[LDA] BiSbTe₃ [R3m] (remark: doubtful: it includes the strain energy of another functional's geometry): formation enthalpy = -0.17 eV/atom
[PBEsol] MnFeCo2Ni4 [Pmm2], +1% uniaxial strain along [001]: net magnetic moment μ = 1.30 μB/atom
[r2SCAN] YCoS₃ [Pm3̄m] (remark: doubtful): net magnetic moment μ = 0.27 μB/atom
[SevenNet-l3i5 (machine-learned potential)] indium phosphide: volume per atom = 26.4 Å³/atom; vs experiment: volume 25.03 Å³/atom (diffraction)
[PBEsol] Ti2Ni [Fd-3m], at 3 GPa (remark: doubtful: the cell may not be fully relaxed): a = 11.07 Å, density ρ = 6.045 g cm⁻³, average nearest-neighbor distance = 2.489 Å, minimum first-shell distance around Ni = 2.430 Å, first-shell Ni bond distance (max.) = 2.845 Å, volumetric change = -1.887 %; vs experiment: Ti2Ni (E9_3, Fd-3m) at ambient pressure: a = 11.31 Å
[PBE] ordered In₀.₅Ga₀.₅P₀.₅As₀.₅ [R3m], uniaxial [112̄0] strain of -1.5%: volume per atom = 24.9 Å³/atom
[PET-OMat-S (machine-learned potential)] NbRu₂ [Fd3̄m]: Voigt–Reuss–Hill shear modulus = 83.65 GPa, VRH-averaged elastic modulus E = 225.7 GPa, C11 = 331.3 GPa, C12 = 208.2 GPa, C44 = 102.8 GPa, VRH Poisson's ratio = 0.349
[PBEsol] potassium hydride [Fm3̄m]: density ρ = 1.539 g cm⁻³, average nearest-neighbor distance = 2.787 Å, a = 5.573 Å, average nearest-neighbor distance at the 6-coordinate K site = 2.787 Å; vs experiment: density 1470 kg/m³, or 1.47 g/cm³ (298 K), a = 5.7 Å (B1)